Calculated properties

| formula | space group | case | theory | remark | result | measured |
|---|---|---|---|---|---|---|
| tetragonal scheelite BiVO4 | I41/a | (001) surface, 11.6 Å film | r²SCAN | doubtful | shortest distance between two atoms 1.664 Å | - |
| RuNiSi4 | P4/mmm | - | GGA-PBE | - | lattice constant a 3.891 Å; lattice constant c 5.658 Å | - |
| Au2 Mg1 O4 Si1 | P-3m1, trigonal | point defect V_Au^{×}, 32-atom cell | GGA-PBE | - | mean outward shift of the defect site's first shell of neighbours -0.562 Å; largest shift of a host atom 0.868 Å | - |
| Ga3 Se1 Te2 | Cm, monoclinic | atomically thin sheet, 2 layers | HSE06@PBE | - | calculated band gap 1.78 eV | Ga3 Se1 Te2 (alloy, C2/m): band gap 1.78 eV (nanostructure, room-temperature photoluminescence) |
| O25 P6 Si5 | R-3, rhombohedral | point defect V_Si^{×} (site 3 of 3), 36-atom cell | RPBE | - | calculated widest gap near the Fermi level 5.101 eV; calculated gap between filled and empty levels 0.000 eV | - |
| Co2 Ni2 Rh1 | Immm, orthorhombic | - | r2SCAN+rVV10 | - | density of states within about 0.4 eV of the Fermi level 0.981 states/eV per atom; spin polarisation near the Fermi level -63.88 %; largest spin moment on one atom 1.942 μB | - |
| Co2 Ge2 Ni1 (11-20) | P3m1, trigonal | 5.7 Å film | PET-OMat-S (machine-learned potential) | - | surface energy 1.36 J/m² | - |
| Ba1 Na1 P6 | Cm, monoclinic | point defect Ta_Na, 1 in 4 | GGA-PBE | - | density of states within about 0.4 eV of the Fermi level 0.287 states/eV per atom | - |
| beta-brass (CuZn) | - | (110) surface, 10.5 Å film | GGA-PBE | - | mean distance to the nearest neighbour 2.555 Å; distance between the film's outermost nuclei 8.602 Å; shortest distance between two atoms 2.532 Å | - |
| Al1 In1 S3 | R3c, rhombohedral | point defect Sn_In, 1 in 6 | GGA-PBE | - | lattice constant a 6.389 Å; lattice constant c 17.04 Å; mean distance from the doped site to its 6 nearest neighbours 2.700 Å; change in volume per atom 0.788 % | - |
| MgCrO4 | I41/amd | (110) surface, 9.4 Å film | GGA-PBEsol | doubtful | surface energy 0.60 J/m² | - |
| ordered Mg0.75Zn0.25Se | Cmmm, orthorhombic | - | GGA-PBEsol | doubtful | mean electronic relative permittivity 8.113 | - |
| Ni3Fe | I4/mmm | (100) surface, 5.3 Å film | GGA-PBE | - | mean distance to the nearest neighbour 2.461 Å; distance between the film's outermost nuclei 3.512 Å; shortest distance between two atoms 2.454 Å | - |
| Ag2 S1 (010) | Cmcm, orthorhombic | 14.8 Å film | PBE+D3(BJ) | - | electron affinity 4.23 eV | Ag2 S1 (P21/c): electron affinity 3.66 eV |
| CoAg | - | (11-20) film, about 8 Å thick, with Pd for the outermost Ag | GGA-PBE | - | work function 4.53 eV | - |
| cubic LaTiO3 | - | - | AM05 | - | density of states within about 0.4 eV of the Fermi level 0.460 states/eV per atom | - |
| ordered K₁.₅Na₀.₅CrO₄ | #164 | rubidium substituting for potassium (14-fold site), substitution level 1/6 | r²SCAN | - | calculated widest gap near the Fermi level 3.073 eV; calculated gap between filled and empty levels 3.073 eV | - |
| Ba3EuO4 | Pm-3m | - | GGA-PBE | - | bulk modulus 73 GPa | - |
| ZrNbN2 | P-6m2 | - | GGA-PBEsol | - | density of states within about 0.2 eV of the Fermi level 0.377 states/eV per atom; mean Fermi velocity 4.338 10⁵ m/s | - |
| B2AsSb | R3m | (11-20) surface, 3.5 Å film | LDA | doubtful: it includes the strain energy of another functional's geometry | surface energy 1.17 J/m² | - |
| Cr1 Cs1 P2 Te7 | C2, monoclinic | - | GGA-PBE | - | volume 40.2 Å³ per atom | - |
| C3 Ge2 Si3 | Fmm2, orthorhombic | - | GGA-PBEsol | - | shear modulus (Hill average) 117.2 GPa; Young's modulus (Hill average) 281.4 GPa; energy of mixing from Si3Ge and GeC3 in the P-4m2 structure -124.2 meV/atom | - |
| ordered LaCI0.5Br0.5 | Cm, monoclinic | - | PBE+D3(BJ) | - | volume 26.3 Å³ per atom | - |
| Mo2 O8 Zr1 | P-3m1, trigonal | atomically thin sheet, 2 layers | LDA | - | electron affinity 5.92 eV | - |